Cd2MgSe4Zn (Pmm2) by DFT-PBEsol (remark: doubtful) => ε_∞ (isotropic average) 6.783, average κ_L at 300 K 5.569 W/(m·K), isotopically pure lattice thermal conductivity κ_pure at 300 K, averaged over x, y and z 5.688 W/(m·K), n_avg (long-wavelength limit, mean over directions) 2.604
YSc2In3Se6 (C2/m) by SevenNet-0 (machine-learned potential) => formation enthalpy -1.24 eV per atom
GeSi3Sn (R3m) by DFT-PBEsol (remark: without LO-TO splitting) => highest phonon wavenumber at q = 0 (without LO–TO splitting) 463 cm-1
chalcopyrite CuGaTe2, +3% uniaxial strain along [100], other dimensions held by PET-OMat-S (machine-learned potential) => lowest optical phonon frequency at Γ (imaginary shown as negative) 54.68 cm-1
CaPb4S3Se2 (C2/m) by DFT-HSE06 (remark: doubtful: it includes the strain energy of another functional's geometry) => E_mix (ref. CaPb4S5 and CaPb4Se5, both I4/m) 7.046 meV per atom
CaCd2Li2Te4 (C2/m) by DFT-PBEsol (remark: without LO-TO splitting) => highest phonon wavenumber at q = 0 (without LO–TO splitting) 255 cm-1
MgO2Zn (Cmmm), at 4.5 GPa by DFT-r2SCAN => computed VBM–CBM gap 2.65 eV; vs measured: MgO2Zn (alloy, P63mc): band gap = 4.5 eV (film)
Hg4MgS5 (R3m) by DFT-r2SCAN => formation enthalpy -0.51 eV per atom
C2CsNa (Pmmn) by DFT-r2SCAN => volume 23.4 A^3/atom
Pt3Ni2Au (P4/mmm) by HISS (remark: doubtful) => lowest optical phonon frequency at Γ (imaginary shown as negative) -320.8 cm-1
FeIr3 (P4/mmm), +3.6% biaxial strain in the (110) plane by DFT (LDA) => magnetization M 0.00 μ_B/atom
InKNbTe4Tl (I222) by LAK => computed minimum direct band gap 1.218 eV
WTa2S2Se4 (Cm) by HSE06+D3(BJ) => computed VBM–CBM gap 0.23 eV
LiPbRhTi (F-43m), +1% uniaxial strain along [001] by DD-RSH-CAM => computed minimum direct band gap 1.810 eV
Br2HLa (P6_3/mmc) by rVV10 => formation enthalpy -1.84 eV per atom
Ru2V (Immm), +1.6% biaxial strain in the (100) plane, other dimensions held by DFT-r2SCAN (remark: without LO-TO splitting) => highest phonon wavenumber at q = 0 (without LO–TO splitting) 221 cm-1